1. tetragonal Ca2VO4 (I4/mmm, no. 139): DFT (PBEsol) frequency of the lowest Γ-point optical mode (negative values denote imaginary frequencies) 126.6 cm-1
2. Al5P2AsSb2 (R3m): evGW0@r2SCAN theoretical Eg 1.05 eV
3. zinc-blende BeSe (F-43m): WC theoretical Eg 2.47 eV [experimental value: band gap 4.2 eV]
4. chalcopyrite CuAlSe2 (I-42d, no. 122), (100) in-plane biaxial strain of +2%, no out-of-plane cell relaxation: DFT (PBEsol) (remark: doubtful) low-frequency dielectric constant 10.7 [experimental value: unstrained CuAlSe2 (I-42d): static permittivity 8.28 (in the basal plane, polarised infrared reflectivity)]
5. cubic Co4Hf3V (Im-3m, no. 229): PBEsol+SOC average DOS within approximately ±0.4 eV of the Fermi level 0.912 states/eV per atom, largest single-site spin moment (m_max) 1.559 μB, magnitude of the largest atomic orbital magnetic moment 0.057 μB
6. InAl3N2P2 (P3m1): hybrid DFT (HSE06) (remark: without LO-TO splitting) highest phonon wavenumber at q = 0 (without LO–TO splitting) 720 cm-1
7. cubic MgSc3C (Pm-3m, no. 221): DFT (LDA) ν_VRH 0.252, longitudinal sound speed in the polycrystalline material 7.401 km s⁻¹, isotropic aggregate VS 4.264 km s⁻¹, Debye temperature from elastic wave velocities 533.6 K
8. monoclinic ordered Al0.5In0.5P0.25As0.25Sb0.5 (Cm, no. 8): r2SCAN+SOC (remark: doubtful: the gap is so narrow that the bands may be crossed or inverted) theoretical Eg 0.03 eV
9. orthorhombic Mo2ZrN (Cmmm, no. 65): rMS-RPBEl average DOS within approximately ±0.2 eV of the Fermi level 0.820 states/eV per atom, mean carrier speed at the Fermi energy 3.339 10⁵ m/s
10. orthorhombic LaAlOTe2 (Pca2_1, no. 29): MACE-MPA-0 (machine-learned potential) bulk modulus B 42 GPa
11. orthorhombic Ti2GaGe3 (Amm2, no. 38): DFT (PBEsol) formation enthalpy -0.54 eV per atom
12. SrAg5 (P6/mmm), +3% biaxial strain in the (11-20) plane: hybrid DFT (HSE06) (remark: doubtful) strain energy 9.545 meV atom⁻¹
13. tetragonal Ba2CaAl (P4mm, no. 99): hybrid DFT (HSE06) Debye temperature from elastic wave velocities 153.2 K
14. monoclinic Pt3TeO2Se3 (Cm, no. 8): rVV10 cell volume per atom 19.7 Å^3/atom
15. Mg2SiGeSb4 (I-4): B1WC theoretical direct band gap 1.431 eV
16. L12 Fe3Ge, under biaxial strain of +1.6% in the (001) plane: BLYP cell volume per atom 12.8 Å^3/atom [experimental value: unstrained Fe3Ge (P63/mmc): volume 12.21 Å³/atom (diffraction)]